| Crystal | Symmetry | System | measured | Theory | Remark | Result |
|---|---|---|---|---|---|---|
| trigonal MnFeCo₄Ni₂ | P3m1 | superlattice, 1/1 stacking | - | MEAM (force field) | - | bulk modulus 192 GPa |
| TiFeSn | F-43m | - | - | PET-OMat-S (machine-learned potential) | - | energy of formation -0.10 eV/atom |
| ThNBr | P4/nmm | - | - | optB88-vdW | - | mean electron mass 0.74 m_e |
| monoclinic Sn₂Ge₂SSeTe₂ | Pm | superlattice, 2/2 stacking | - | DFT-LDA | - | hole mass (harmonic mean over directions) 0.219 m_e; shear modulus (Hill average) 22.16 GPa; Young's modulus (Hill average) 55.99 GPa; highest zone-centre vibration of the computed cell 262.4 cm⁻¹; Poisson's ratio (Hill average) 0.264 |
| GaSe | - | sheet, two layers, turned 180°, Se over a hollow | - | PBE+D3(BJ) | - | electron affinity 3.98 eV |
| tetragonal BiOCl | P4/nmm | - | density 7.72 g/cm³ (bismoclite), a = 3.885, c = 7.349 Å (293 K, diffraction) | DFT-LDA | - | density 8.122 g/cm³; mean distance to the nearest neighbour 2.540 Å; lattice constant a 3.856 Å; lattice constant c 7.160 Å; mean distance from Bi to its 4 nearest neighbours 2.301 Å |
| BeSiCS | - | sheet | - | PBE+D3(BJ) | - | lattice constant a 3.212 Å; mean distance to the nearest neighbour 1.890 Å; height between the outermost atoms 3.146 Å |
| SnBiSbTe₄ | - | sheet | - | DFT-LDA | doubtful | electron affinity 4.51 eV |
| HgMgSe2 | P63mc | - | - | r²SCAN | - | lattice constant a 4.297 Å; lattice constant c 13.96 Å; density 5.694 g/cm³; mean distance to the nearest neighbour 2.606 Å; mean distance from Hg to its 4 nearest neighbours 2.669 Å |
| PtCoSi2 | Pmc21 | - | - | GGA-PBEsol | - | density of states within about 0.4 eV of the Fermi level 0.266 states/eV per atom |
| CuGaSeS | P-4 | 2 + 2 superlattice | - | GGA-PBEsol | doubtful: the gap is so narrow that the bands may be inverted | hole mass (harmonic mean over directions) 0.137 m_e |
| trigonal HgGeN₂ | P3m1 | - | - | GGA-PBEsol | - | volume 13.7 Å³/atom |
| Bi₂S₃ | - | sheet | - | PBE+D3(BJ) | - | lattice constant a 3.995 Å; mean distance to the nearest neighbour 2.776 Å; height between the outermost atoms 6.644 Å |
| MoSe₂ | - | sheet, 180°-twisted bilayer with Se in the hollow position | - | r²SCAN | - | ionization energy 5.28 eV |
| monoclinic Co₂PdPtNi₄ | P2/m | superlattice, 1/1 stacking | - | GGA-PBEsol | - | volume 11.7 Å³/atom |
| orthorhombic HfVO₄ | Cmmm | superlattice, 1/1 stacking | - | GGA-PBEsol | - | volume 11.0 Å³/atom |
| rhombohedral MnFeC₂O₆ | R32 | superlattice, 2/2 stacking | - | r²SCAN | not the ground state | net moment 0.90 μB/atom |
| trigonal WSeS | P3̄m1 | superlattice, 2/2 stacking | - | r²SCAN | - | hole mass (harmonic mean over directions) 0.708 m_e |
| monoclinic Ni₂Pd₂SiGe₃ | Pm | superlattice, 1/1 stacking | - | r²SCAN | - | density of states within about 0.4 eV of the Fermi level 0.304 states/eV per atom |
| GeBrI | - | sheet, two layers, turned 180°, I over Ge | - | GGA-PBE | doubtful | ionization energy 6.42 eV |
| tetragonal In₂AsSb | P4̄m2 | - | - | GGA-PBE | - | volume 33.0 Å³/atom |
| ZrS₂ | - | sheet, parallel-stacked bilayer, S on top of Zr | - | HSE | - | theoretical smallest direct gap 2.539 eV |
| trigonal TaSnC₂ | P3m1 | superlattice, 2/2 stacking | - | WC | doubtful: it includes the strain energy of another functional's geometry | energy of formation 0.45 eV/atom |
| monoclinic Pt₂NiPdSi₄ | Pm | superlattice, 2/2 stacking | - | GGA-PBEsol | doubtful: it includes the strain energy of another functional's geometry | energy of formation -0.66 eV/atom |
| orthorhombic B₂TaNbO₈ | Pmma | superlattice, 2/2 stacking | - | GGA-PBEsol | - | energy of formation -2.75 eV/atom |
| tetragonal FeCo₂Ni | P4/mmm | - | - | DFT-LDA | - | energy of formation 0.00 eV/atom |
| monoclinic WMoP₂SbAs | Pm | superlattice, 2/2 stacking | - | r²SCAN | - | mean distance from As to its 4 nearest neighbours 2.561 Å; mean distance from Sb to its 4 nearest neighbours 2.695 Å |
| MoS₂ | - | sheet, 180°-twisted bilayer with S in the hollow position | - | HSE03 | - | theoretical band gap 1.68 eV |
| ScBiSe₂Te | - | sheet | - | HSE | doubtful | ionization energy 6.60 eV |
| orthorhombic FeCoNi | Pmc2₁ | superlattice, 2/2 stacking | - | GGA-PBE | - | density of states within about 0.4 eV of the Fermi level 1.135 states/eV per atom; spin polarisation near the Fermi level -50.72 %; largest spin moment on one atom 2.452 μB |
| trigonal Zr₂SeTe₃ | P3m1 | - | - | DFT-LDA | doubtful: it includes the strain energy of another functional's geometry | energy of formation -1.00 eV/atom |
| monoclinic CeYCu₂Zn₂P₄ | Pm | superlattice, 1/1 stacking | - | GGA-PBE | - | volume 18.3 Å³/atom |